Computed values

Calculations on BaTi2O3F4 [C2/m] with r2SCANh (remark: without LO-TO splitting) yield a highest zone-center phonon frequency of 835 cm-1.
Calculations on Ag2CdGeS4 [Pmn21] with r2SCANh (remark: without LO-TO splitting) yield a highest zone-center phonon frequency of 396 cm-1.
With r2SCANh, we obtain for GaPa3N6 (gallium protactinium nitride) [Cmc21] (remark: without LO-TO splitting) a highest zone-center phonon frequency of 733 cm-1.
With HSE, we obtain for Pb2TiPoO6 [R3m] (remark: without LO-TO splitting) a highest zone-center phonon frequency of 769 cm-1.
Experiment gives BaTeO3 (P21/m) a highest zone-centre phonon of 750 cm⁻¹ (infrared absorption). Calculations on BaTeO3 [R3c] with r²SCAN (remark: without LO-TO splitting) yield a highest zone-center phonon frequency of 734 cm-1.
With r²SCAN, we obtain for ordered Hf0.5Zr0.5O2 [P-4m2] (remark: without LO-TO splitting) a highest zone-center phonon frequency of 660 cm-1.
Calculations on La2Bi2Ti3O12 [I4/mmm] with HSE (remark: without LO-TO splitting) yield a highest zone-center phonon frequency of 871 cm-1.
With r2SCAN+U, we obtain for Ca4FeAl5Si6O24(OH)2 [Pm] (remark: without LO-TO splitting) a highest zone-center phonon frequency of 3511 cm-1.
Calculations on LiMgGeSi2N5 [P21] with r²SCAN (remark: without LO-TO splitting) yield a highest zone-center phonon frequency of 1040 cm-1.
Calculations on VWSe2S2 [P-6m2] with r2SCAN+U+rVV10 (remark: without LO-TO splitting) yield a highest zone-center phonon frequency of 427 cm-1.
Calculations on FeAsO4 [Cmmm] with r2SCAN+U (remark: without LO-TO splitting) yield a highest zone-center phonon frequency of 793 cm-1.
Calculations on YTiTaO6 [Pna21] with r²SCAN (remark: without LO-TO splitting) yield a highest zone-center phonon frequency of 856 cm-1.